Calculated properties

According to revPBE, PdPt3Ge2Si2 (space group Pm, monoclinic) (-2.4% (001) biaxial strain) has a density of states within about 0.2 eV of the Fermi energy of 0.286 states/eV per atom.
According to PET-OMat-S (machine-learned potential), CuPt-ordered In0.5Ga0.5Sb (-2.25% (0001) biaxial strain) has a volume per atom of 32.2 A^3/atom.
At the MACE-MPA-0 (machine-learned potential) level, TaMoO4 (space group P21/c, monoclinic) (remark: doubtful: it relaxed to a cell whose proportions differ from the given one's by over 8%) shows a lowest zone-center optical phonon frequency (negative if imaginary) of 47.18 cm^-1.
At the GFN1-xTB (tight binding) level, an ultrathin sheet of TiS2 shows a lowest zone-center optical phonon frequency (negative if imaginary) of 196.7 cm^-1.
According to DFT (r2SCAN), As2O3 (space group P42/mcm) has a volume per atom of 12.5 A^3/atom. In the lab, As2O3 (P21/c) shows a volume of 15.41 Å³/atom (diffraction).
At the DFT (LDA) level, Ge2Ga2Te5 (space group P-3m1, trigonal) shows a density of states within about 0.2 eV of the Fermi energy of 0.391 states/eV per atom.
At the DFT (r2SCAN) level, Sr2MgWO6 (space group I4/m) (-3% biaxial strain in the (001) plane) shows a lowest zone-center optical phonon frequency (negative if imaginary) of 113.2 cm^-1, a ⟨ε_∞⟩ of 4.082, a long-wavelength refractive index n_∞ averaged over polarisation directions of 2.020 and an extraordinary minus ordinary refractive index of 0.019.
At the PET-OMAD-S (machine-learned potential) level, TaNbCN (space group P4/mmm, tetragonal) shows a bulk modulus K of 311 GPa.
According to DFT (PBEsol), an ultrathin sheet of ordered FeS0.5Se0.5 (-1.5% uniaxial strain along the shortest lattice vector) (remark: doubtful) has an energy relative to the unstrained structure of 0.716 meV/atom.
According to DFT (LDA), rock-salt ZrN (space group Fm-3m, cubic) (+1.6% (001) biaxial strain) has a density of states within about 0.2 eV of the Fermi energy of 0.337 states/eV per atom and an average electron speed at the Fermi level of 9.985 10⁵ m/s.
According to DFT (PBEsol), an ultrathin sheet of Bi2S3 (+2% in-plane biaxial strain) (remark: without LO-TO splitting) has an ω_max(Γ) of 287 cm^-1.
At the DFT (PBEsol) level, ilmenite CdSnO3 (space group R-3) (+2.4% uniaxial strain along [0001]) shows a mean transverse strain ε_trans of -0.566 %.
According to GW (G₀W₀@PBE), beta-GaN has a calculated bandgap energy of 2.43 eV. In experiments on it, the band gap is 3.3 eV (zincblende, low temperature).
At the DFT (PBE) level, Mg2HgZnTe4 (space group R3m, rhombohedral) shows a cell parameter a of 4.568 Å, a cell parameter along the c axis of 44.88 Å, a ρ of 5.068 g/cm³ and a mean nearest-neighbor separation of 2.777 Å.
According to PBE+D3(BJ), SbTaBr8 (space group P2/m) has a volume per atom of 31.4 A^3/atom.
At the DFT (r2SCAN) level, LaTiSi2 (space group Pmn21, orthorhombic) shows a density of states within about 0.2 eV of the Fermi energy of 0.603 states/eV per atom.
According to PBE0, marcasite-type OsSb2 has a calculated bandgap energy of 1.60 eV. In the lab, OsSb2 (Pnnm) shows a band gap of 0.2 eV.
According to DFT (PBEsol), Chevrel-phase LiMo6Se8 (space group R-3) has a heat of formation of -0.63 eV/atom.
At the DFT (PBE) level, NbWSi4 (space group P21/m, monoclinic) (+2.4% (001) biaxial strain) shows a density of states within about 0.4 eV of the Fermi energy of 0.268 states/eV per atom.
According to SevenNet-0 (machine-learned potential), galena (PbS) has a volume per atom of 27.1 A^3/atom. Experiment gives it a volume of 25.98 Å³/atom (200 K, diffraction).
At the DFT (r2SCAN) level, Ti2CN (space group R-3m, rhombohedral) shows a density of states within about 0.2 eV of the Fermi energy of 0.300 states/eV per atom and an average electron speed at the Fermi level of 6.514 10⁵ m/s.
According to DFT (PBEsol), ordered In0.75Ga0.25P (space group Amm2, orthorhombic) (+1.5% (001) biaxial strain) has a calculated bandgap energy of 0.46 eV. In the lab, In0.75Ga0.25P (P63mc) shows a band gap of 1.6 eV (nanostructure, 10 K, photoluminescence assigned to band-to-band emission).
According to revPBE, an ultrathin sheet of WTe2 has a calculated bandgap energy of 0.99 eV.
According to HSE06@PBE, CaHBO3 (space group P21/c) (-1% biaxial strain in the (001) plane) has a calculated bandgap energy of 6.72 eV.
At the PET-MAD-S 1.6 (machine-learned potential) level, BaSrTiHfO6 (space group I-4, tetragonal) (+1% (110) biaxial strain) shows a volume per atom of 13.4 A^3/atom.
According to DFT (PBEsol), spinel Sn3N4 (space group Fd-3m, cubic) (pressure: 6 GPa) has a cell parameter a of 8.950 Å, a ρ of 7.637 g/cm³, a mean nearest-neighbor separation of 2.098 Å and an avg. 1NN shell distance (Sn site) of 2.140 Å. Experiment gives Sn3N4 (Fd-3m) at ambient pressure a = 9.014 Å (powder X-ray diffraction). Experiment gives Sn3N4 (γ, spinel, Fd-3m) at ambient pressure a density of 7.42 g/cm³.
According to DFT (PBEsol), Fe3Co2Ni2 (space group Cm, monoclinic) (+4.5% biaxial (010) strain at constant perpendicular cell length) has a calculated bandgap energy of 0.00 eV.
At the DFT (r2SCAN) level, Mg2CdZnSe4 (space group P4/mmm) (-1.5% biaxial strain in the (110) plane) shows an ε_zz (z normal to the (110) plane) of 1.057 %.
According to DFT (PBEsol), rock-salt TiN (space group Fm-3m) has a volume per atom of 9.3 A^3/atom. Experiment gives it a volume of 9.51 Å³/atom (diffraction).
At the DFT (r2SCAN) level, Ba2TiPbO6 (space group Amm2, orthorhombic) (+1.5% (001) biaxial strain) shows an electron band mass of 0.45 mₑ.
At the DFT (LDA) level, 2H-SnS2 (space group P-3m1) (-0.8% biaxial strain in the (0001) plane) shows an energy relative to the unstrained structure of 1.347 meV/atom and an avg. in-plane stress (+ = tension) of -1.260 GPa.
According to DFT (LDA), BaSrHfZrO6 (space group F-43m, cubic) (+1% (001) biaxial strain) has a calculated bandgap energy of 3.17 eV.